Simulation summary

DFT-LDA gives PtNa2Se2 (Cmc21) (+2.4% uniaxial strain along [010]) a theoretical band gap of 0.8 eV. HSE06 hybrid DFT predicts that PbZnK2O4 (P2/m) (on the lattice of K2CdPbO4) has a theoretical band gap of 2.3 eV. rSCAN predicts that InAl2NP2 (P3m1) (at 4 GPa) has a theoretical band gap of 0.5 eV. v2-sregTM gives half-Heusler TiIrSb (F-43m) (+2.4% uniaxial strain along [110], other dimensions held) a theoretical band gap of 0.9 eV. Experiment gives unstrained TiIrSb (F-43m) an optical gap of 2.4 eV (diffuse reflectance). HSE06 hybrid DFT predicts that CuGaW2O8 (C2/c) has a theoretical band gap of 2.1 eV. HSE06 hybrid DFT gives ZnMgTe2 (I-42d) (+1% biaxial strain in the (110) plane, other dimensions held) a theoretical band gap of 2.6 eV. r²SCANh gives HfGeO4 (I41/amd) a theoretical band gap of 5.9 eV. MVS predicts that AlPd2Mg (Fm-3m) has a theoretical band gap of 0.0 eV. HSE06 hybrid DFT predicts that Ti2SnO (Cmmm) has a theoretical band gap of 0.0 eV. Hartree-Fock predicts that Ca2Zn2O2SeTe (P3m1) has a theoretical band gap of 7.7 eV. GW (G₀W₀@r²SCAN) predicts that beta-BeO has a theoretical band gap of 10.3 eV. When BeO (wurtzite, P63mc) is measured, the band gap is 10.6 eV. r2SCAN meta-GGA gives LaHgSbO (P4/nmm) (on the lattice of LaHgAsO) a theoretical band gap of 0.0 eV. HSE06 hybrid DFT predicts that TiLi2F6 (P-31m) has a theoretical band gap of 7.0 eV. DFT-LDA predicts that hexagonal-diamond Ge (P63/mmc) (-3% uniaxial strain along [1-100]) has a theoretical band gap of 0.0 eV. r2SCAN meta-GGA gives CoSiP2 (C2) a theoretical band gap of 0.0 eV. r²SCAN50 gives zinc-blende CdS (F-43m) (+0.5% uniaxial strain along [001]) a theoretical band gap of 4.6 eV. In the lab, unstrained CdS (sphalerite, F-43m) shows a band gap of 2.42 eV (298 K). HSE06 hybrid DFT predicts that Au2SrBa (P4/mmm) has a theoretical band gap of 0.0 eV. TASK predicts that Y2InScN4 (Cm) has a theoretical band gap of 1.9 eV. HISS predicts that V2YLaO8 (I-4) (-3% biaxial strain in the (100) plane, other dimensions held) has a theoretical band gap of 5.1 eV. r2SCAN meta-GGA gives CsSeO4 (P-1) a theoretical band gap of 4.2 eV. TPSS predicts that MoZrN2 (P312) (on the lattice of TiMoN2) has a theoretical band gap of 0.0 eV. evGW@r²SCAN predicts that ZnInF3 (Pm-3m) has a theoretical band gap of 5.5 eV. M06-2X predicts that rhombohedral Bi2Te3 (R-3m) has a theoretical band gap of 3.3 eV. In experiments on it, the band gap is 0.15 eV (rhombohedral tetradymite, spectroscopy). r2SCAN meta-GGA predicts that Ga5MoSc2 (I4mm) has a theoretical band gap of 0.0 eV.